DFT results

At the HSE06+D3(BJ) level, Sn3TaSSe7 (space group P3m1) shows a near-Fermi-level density of states (DOS, window half-width ≈ 0.4 eV) of 0.158 states/eV per atom. At the HSE06 level, Rh8IrRuV2 (space group C2/m) (+3.6% shear strain between [100] and [010]) shows a near-Fermi-level density of states (DOS, window half-width ≈ 0.4 eV) of 0.615 states/eV per atom. At the PBEsol level, TaSnSi6C4Ge4 (space group Amm2) shows a near-Fermi-level density of states (DOS, window half-width ≈ 0.4 eV) of 0.296 states/eV per atom. At the LDA level, AlNi12Si3 (space group P4/mmm) shows a near-Fermi-level density of states (DOS, window half-width ≈ 0.4 eV) of 0.803 states/eV per atom. According to optB88-vdW, MoW2ZrSe3S5 (space group Pm) (+1% uniaxial strain along [100], other dimensions held) has a near-Fermi-level density of states (DOS, window half-width ≈ 0.4 eV) of 0.299 states/eV per atom. According to PBEsol+SOC, Al8Fe4Hf (space group I4/mmm) (at 5 GPa) has a near-Fermi-level density of states (DOS, window half-width ≈ 0.4 eV) of 0.537 states/eV per atom, a maximum spin magnetic moment on a single atom of 1.237 Bohr magnetons and a maximum absolute m_orb over all atomic sites of 0.031 Bohr magnetons. According to PBEsol, Ni5Cu4Ge2Sb (space group P3m1) (remark: doubtful: the cells may differ in a second way, such as a distortion that only some of them made, so their differences needn't come from the stated change) has a near-Fermi-level density of states (DOS, window half-width ≈ 0.4 eV) of 0.499 states/eV per atom. At the LDA level, Ni2Sc7Te2 (space group Imm2) (+1.5% uniaxial strain along [100]) shows a near-Fermi-level density of states (DOS, window half-width ≈ 0.4 eV) of 1.001 states/eV per atom. According to rev-vdW-DF2, Zr3S2Se2Te2 (space group P-3m1) (P-3m1 order with 17% unlike pairs) has a near-Fermi-level density of states (DOS, window half-width ≈ 0.4 eV) of 0.294 states/eV per atom and an energy difference ΔE with respect to the P3m1 arrangement having 33% dissimilar-atom pairs of 1.807 meV atom⁻¹. At the rSCAN level, Au4MgP2 (space group P42/mnm) shows a near-Fermi-level density of states (DOS, window half-width ≈ 0.4 eV) of 0.152 states/eV per atom. According to PBEsol, AuMnSe4 (space group P2/m) (spins parallel) has a near-Fermi-level density of states (DOS, window half-width ≈ 0.4 eV) of 0.404 states/eV per atom, a spin polarization near EF of -48.17 % and a maximum spin magnetic moment on a single atom of 2.234 Bohr magnetons. At the AM05 level, Mg12Zn2In3Ga (space group P-6) shows a near-Fermi-level density of states (DOS, window half-width ≈ 0.4 eV) of 0.394 states/eV per atom. At the TPSS level, Al10N8AsP (space group C222) shows a near-Fermi-level density of states (DOS, window half-width ≈ 0.4 eV) of 0.092 states/eV per atom. At the mBEEF level, PtMnLaGe2 (space group I-4m2) (-3% biaxial strain in the (001) plane) shows a near-Fermi-level density of states (DOS, window half-width ≈ 0.4 eV) of 0.438 states/eV per atom and a maximum spin magnetic moment on a single atom of 3.848 Bohr magnetons. At the TASK level, MnGeSe4 (space group C2/m) (no spin) shows a near-Fermi-level density of states (DOS, window half-width ≈ 0.4 eV) of 0.977 states/eV per atom. According to SG4, Ta5ZrB6 (space group C2/m) (-2% biaxial strain in the (001) plane) has a near-Fermi-level density of states (DOS, window half-width ≈ 0.4 eV) of 0.203 states/eV per atom, a strain-induced change in total energy of 15.67 meV atom⁻¹ and a direction-averaged in-plane stress σip (positive for tension) of -10.62 GPa. According to PBEsol, NaCs3O8 (space group C2/m) has a near-Fermi-level density of states (DOS, window half-width ≈ 0.4 eV) of 1.270 states/eV per atom, a Hill-averaged shear modulus GH of 6.53 GPa, an E_Hill of 17.97 GPa, a Poisson's ratio (Voigt–Reuss–Hill average) of 0.375, a longitudinal acoustic velocity (polycrystalline average) of 2.916 km s⁻¹ and a polycrystalline transverse sound velocity of 1.303 km s⁻¹. According to PBEsol, TiFeN (space group P4/nmm) (spins up-down-up-down) has a near-Fermi-level density of states (DOS, window half-width ≈ 0.4 eV) of 0.995 states/eV per atom, a maximum spin magnetic moment on a single atom of 1.202 Bohr magnetons and a relative energy ΔE (FM start = 0) of 232.5 meV per Fe atom. At the OFR2 level, Ti6C5S (space group C2/m) (at 9 GPa) shows a near-Fermi-level density of states (DOS, window half-width ≈ 0.4 eV) of 0.292 states/eV per atom. According to revTPSS, Sn3Ge2Pb7 (space group P3m1) has a near-Fermi-level density of states (DOS, window half-width ≈ 0.4 eV) of 0.250 states/eV per atom. At the vdW-DF2 level, ZrSc4O (space group C2/c) (+1.5% uniaxial strain along [100]) shows a near-Fermi-level density of states (DOS, window half-width ≈ 0.4 eV) of 1.216 states/eV per atom. According to r2SCAN, Nb2Ta2SiC2 (space group R3m) (R3m order with 43% unlike pairs) has a near-Fermi-level density of states (DOS, window half-width ≈ 0.4 eV) of 0.578 states/eV per atom. According to r2SCAN, Hg2ZnAu2Y2 (space group P-1) (P-1 order with 25% unlike pairs) (remark: doubtful: a label or description may not fit the structure that was computed) has a near-Fermi-level density of states (DOS, window half-width ≈ 0.4 eV) of 0.479 states/eV per atom and an energy per atom referenced to the Cm atomic arrangement of 14.95 meV atom⁻¹. When Fe6HfGe6 (P6/mmm) is measured, the ordered moment is 1.9 μB (for Fe, at a low temperature, by neutron diffraction, on a powder). According to SCAN, Fe6HfGe6 (space group P6/mmm) has a near-Fermi-level density of states (DOS, window half-width ≈ 0.4 eV) of 0.508 states/eV per atom, a spin polarization near EF of -13.46 % and a maximum spin magnetic moment on a single atom of 2.318 Bohr magnetons. At the rVV10 level, VZrHfS6 (space group Cm) (spins alternating (010) planes) shows a near-Fermi-level density of states (DOS, window half-width ≈ 0.4 eV) of 0.426 states/eV per atom, a maximum spin magnetic moment on a single atom of 1.050 Bohr magnetons and a ΔE with respect to the FM-initialized state of 6.37 meV per V atom. According to rMS-RPBEl, Au3Cr (space group P63/mmc) (spins up-up-down-down) has a near-Fermi-level density of states (DOS, window half-width ≈ 0.4 eV) of 0.438 states/eV per atom, a maximum spin magnetic moment on a single atom of 3.799 Bohr magnetons and a total energy with respect to the solution started from parallel spins of -81.59 meV per Cr atom. At the LDA level, Hf4Se7Te (space group P3m1) (-1.5% biaxial strain in the (0001) plane) shows a near-Fermi-level density of states (DOS, window half-width ≈ 0.4 eV) of 0.176 states/eV per atom. According to vdW-DF, BaCuMnTe3 (space group P21/m) has a near-Fermi-level density of states (DOS, window half-width ≈ 0.4 eV) of 0.423 states/eV per atom, a spin polarization near EF of 76.86 % and a maximum spin magnetic moment on a single atom of 3.963 Bohr magnetons. According to r2SCAN, Al4Au4PdNi3Pt4 (space group I4mm) has a near-Fermi-level density of states (DOS, window half-width ≈ 0.4 eV) of 0.335 states/eV per atom. At the r2SCAN level, UAu2B2C (space group I4/mmm) shows a near-Fermi-level density of states (DOS, window half-width ≈ 0.4 eV) of 0.504 states/eV per atom and a maximum spin magnetic moment on a single atom of 2.585 Bohr magnetons. According to PBEsol, Pb4BiSbBr2 (space group Cmmm) has a near-Fermi-level density of states (DOS, window half-width ≈ 0.4 eV) of 0.334 states/eV per atom and an energy per atom referenced to the P2/m atomic arrangement of 91.37 meV atom⁻¹. According to PBEsol, Ru3AgNi2Pt2 (space group P1) (remark: doubtful: it relaxed to a cell whose proportions differ from the given one's by over 8%) has a near-Fermi-level density of states (DOS, window half-width ≈ 0.4 eV) of 1.352 states/eV per atom and an energy per atom referenced to the I4mm atomic arrangement of -33.73 meV atom⁻¹.